DFT results

tetragonal ordered Sc0.5In0.5N (space group P4/mmm, #123); PET-OMat-S (machine-learned potential); K_0: 177 GPa
hexagonal ordered In0.5Ga0.5S (space group P-6m2, #187); PBE+D3(BJ) (remark: doubtful); mean high-frequency relative permittivity: 6.812
theta-alumina, biaxially strained by +3% in the (001) plane; GGA-PBEsol (remark: without LO-TO splitting); highest optical phonon frequency at Γ: 805 cm-1 [measured: unstrained Al2O3 (corundum, R-3c): highest zone-centre phonon = 751 cm⁻¹ (ceramic, Raman backscattering)]
hexagonal tantalum phosphide (space group P-6m2, #187); GGA-PBE; density of states N(E) averaged over approximately E_F ± 0.2 eV: 0.151 states/eV per atom; average Fermi velocity: 4.010 10⁵ m/s; Voigt–Reuss–Hill shear modulus: 125.1 GPa; Young's modulus E in the Hill approximation: 311.1 GPa; elastic stiffness c11: 290.7 GPa; elastic stiffness c12: 116.7 GPa